Computed values

formula & symmetry & case & observed & functional & remark & result \\
\hline
Ca2LaAg2Al7 & R-3m & - & - & optB88-vdW & doubtful: it includes the strain energy of another functional's geometry & mixing energy relative to Ca$_{3}$Ag$_{2}$Al$_{7}$ and La$_{3}$Ag$_{2}$Al$_{7}$ in the R$\bar{3}$m structure -2.502 meV per atom \\
LaPt2SnP & P4/nmm & - & - & HISS & - & computed energy band gap 0.00 eV \\
Hf$_{2}$Au$_{8}$Zn & C2/m, #12 & neutral antisite Au on the Hf sublattice (AuHf), 33-atom cell & - & DFT (LDA) & - & near-Fermi-level density of states (DOS, window half-width ≈ 0.4 eV) 0.319 states/eV per atom \\
Hf$_{2}$As & P$\bar{6}$2m, #189 & (10$\bar{1}$0)-oriented surface, 12.5 Å film & - & r2SCAN+SOC & - & workfunction 3.97 eV \\
NaH$_{2}$I & P2$_{1}$/m, #11 & - & - & DFT (LDA) & - & lowest optical-branch frequency at the BZ center (negative for an imaginary mode) -132.4 1/cm \\
wolframite-type ScNbO4 & P2/c & - & band gap = 4.8 eV (monoclinic wolframite-type, powder, UV-vis diffuse reflectance) & TASK & - & computed largest gap near E$_{F}$ 4.427 eV; computed electronic gap between occupied and empty levels 4.427 eV \\
Au$_{8}$CuSn$_{2}$ & Immm, #71 & neutral C interstitial defect (C$_{\mathrm{i}}$), 33-atom cell, from the pure elements & - & DFT (r2SCAN) & - & defect formation energy 3.35 eV \\
LaPtPdIn & P-6m2 & (11-20) surface, 4.6 Å film & - & PET-MAD-S 1.6 (machine-learned potential) & - & surface energy γ 1.05 J m⁻² \\
Cs$_{2}$SrSn$_{2}$S$_{4}$ & C2/m, #12 & - & - & PET-OMat-S (machine-learned potential) & - & lowest optical-branch frequency at the BZ center (negative for an imaginary mode) 15.87 1/cm \\
Ge$_{2}$C & P2$_{1}$, #4 & neutral Ge vacancy (VGe) (next to 2 C), 24-atom cell, Ge-rich & - & DFT (r2SCAN) & - & defect formation energy 1.53 eV \\
YTlGeBr$_{6}$ & - & (11$\bar{2}$0)-oriented slab, about 14 Å thick (on the ordered crystal's own axes) & - & hybrid DFT (HSE06) & - & computed energy band gap 4.07 eV \\
Cu4Li3 & C2/m & - & - & WC & - & computed energy band gap 0.00 eV \\
BiTeSe$_{4}$ & P2/m, #10 & free-standing 2D crystal, 2 layers & - & mTASK & - & workfunction 5.72 eV \\
NbRuCoAg & Pmmm, #47 & substitutional Fe on the Co site (FeCo), 1 in 8 & - & DFT (PBEsol) & - & near-Fermi-level density of states (DOS, window half-width ≈ 0.4 eV) 0.711 states/eV per atom; spin polarisation in the vicinity of the Fermi level -44.85 %; net μ$_{spin}$ per cell 6.953 μ_B; largest atomic spin magnetic moment 2.014 μ_B \\
Y$_{2}$RhPd & P4/mmm, #123 & - & - & DFT (r2SCAN) & - & a-axis length 3.444 angstrom; cell length c 6.972 angstrom \\
ScHf$_{3}$Al$_{8}$ & P3m1, #156 & substitutional Si on the Al site (SiAl) (site 3 of 4), 1 in 24 & - & DFT (r2SCAN) & - & near-Fermi-level density of states (DOS, window half-width ≈ 0.4 eV) 0.360 states/eV per atom \\
RhPd4Zn5 & P4/mmm & (101) surface, 5.9 Å film & - & HISS & doubtful: it includes the strain energy of another functional's geometry & surface energy γ 1.79 J m⁻² \\
wadsleyite (Mg$_{2}$SiO$_{4}$) & - & - & a = 5.698, b = 11.438, c = 8.257 Å (diffraction, on the paper's own axes) & DFT (r2SCAN) & - & a-axis length 5.700 angstrom; cell parameter along the b axis 11.44 angstrom; cell length c 8.249 angstrom \\
ordered Ta$_{0.4375}$Nb$_{0.5625}$ & Pm$\bar{3}$m, #221 & neutral Ta vacancy (VTa) (site 3 of 3), 32-atom cell & - & optB86b-vdW & - & near-Fermi-level density of states (DOS, window half-width ≈ 0.4 eV) 1.223 states/eV per atom \\
Mg$_{2}$Ni$_{3}$As & P6$_{3}$/mmc, #194 & - & - & r2SCAN-L & - & near-Fermi-level density of states (DOS, window half-width ≈ 0.4 eV) 0.516 states/eV per atom \\
Ti4MoIr5 & P4/mmm & (110) surface, 8.1 Å film & - & r2SCAN+SOC & - & near-Fermi-level density of states (DOS, window half-width ≈ 0.2 eV) 0.794 states/eV per atom \\
CrAl3 & I4/mmm & W substituting for Cr, 1 in 8 & - & MACE-MPA-0 (machine-learned potential) & - & energy of substitution -0.10 eV \\
CaWO4 & I41/a & Ba substituting for Ca, 12.5% Ba & - & DFT (r2SCAN) & - & computed largest gap near E$_{F}$ 4.655 eV; computed electronic gap between occupied and empty levels 4.655 eV \\
gamma-InSe & R3m & Nb substituting for In (site 2 of 2), 1 in 14 & - & r2SCAN+D3(BJ) & - & net μ$_{spin}$ per cell 2 μ_B; largest atomic spin magnetic moment 1.300 μ_B \\